{"formula": "Sn₂CN₄", "sg": "Aea2", "case": "uniaxial strain ε = +1.2% along [001]", "xc": "PBEsol", "calculated band gap [eV]": 1.66}
{"formula": "Zn₄S₂SeTe", "sg": "P3m1", "xc": "PET-OMat-S+D3(BJ) (machine-learned potential)", "shear modulus (Hill average) [GPa]": 25.05, "Young's modulus (Hill average) [GPa]": 66.27, "elastic constant C11 [GPa]": 97.24, "elastic constant C12 [GPa]": 46.81, "elastic constant C13 [GPa]": 38.94, "elastic constant C33 [GPa]": 117.4}
{"formula": "Pd2Al", "sg": "C2/m", "xc": "rVV10", "density of states within about 0.2 eV of the Fermi level [states/eV per atom]": 0.364}
{"formula": "TaVN2", "sg": "Pmm2", "xc": "BLYP", "density of states within about 0.2 eV of the Fermi level [states/eV per atom]": 0.102}
{"formula": "VPbO₂", "sg": "R-3m", "case": "+2% strain along [11-20], no Poisson relaxation", "xc": "r2SCAN", "remark": "doubtful: the cells may be in different spin or electronic states, so their differences needn't come from the stated change", "density of states within about 0.2 eV of the Fermi level [states/eV per atom]": 0.470, "mean Fermi velocity [10⁵ m/s]": 3.628, "spin polarisation near the Fermi level [%]": 83.92, "energy relative to the unstrained cell [meV/atom]": -0.120, "uniaxial stress, positive in tension [GPa]": 2.629}
{"formula": "Ni2CuAl", "sg": "P4/mmm", "xc": "SOGGA11", "volume [Å³/atom]": 12.4}
{"formula": "MgLaAg₂Al", "sg": "I-4m2", "case": "at the lattice parameters of MgLaCu₂Al", "xc": "PET-OMat-S (machine-learned potential)", "remark": "without LO-TO splitting", "highest zone-center phonon [cm-1]": 319}
{"formula": "ZnGa₂SnN₄", "sg": "I-42m", "xc": "PET-OMat-S (machine-learned potential)", "lowest optical phonon at the zone centre (negative if imaginary) [cm⁻¹]": 157.5}
{"formula": "InGeSbI₆", "sg": "P312", "xc": "r2SCAN", "density [g/cm³]": 4.593, "mean distance to the nearest neighbour [Å]": 3.065, "lattice constant a [Å]": 7.671, "lattice constant c [Å]": 7.595, "mean distance from the In site to its 6 nearest neighbours [Å]": 3.426}
{"formula": "Cu₂GeS₃", "sg": "P31m", "xc": "HSE06", "remark": "doubtful: it includes the strain energy of another functional's geometry", "formation energy [eV/atom]": -0.30, "measured": "Cu2GeS3 (Cc): formation enthalpy = -213.7 kJ/mol (298 K, EMF with Cu4RbCl3I2 solid electrolyte)"}
{"formula": "Ba₂SrCaO₄", "sg": "P2/m", "case": "+5.4% shear deformation between [100] and [010]", "xc": "r2SCAN+D3(BJ)", "calculated band gap [eV]": 2.68}
{"formula": "AgGaGeSeS₃", "sg": "P1", "case": "at the lattice parameters of NaGaGeSeS₃", "xc": "HSE06", "calculated smallest direct gap [eV]": 2.680}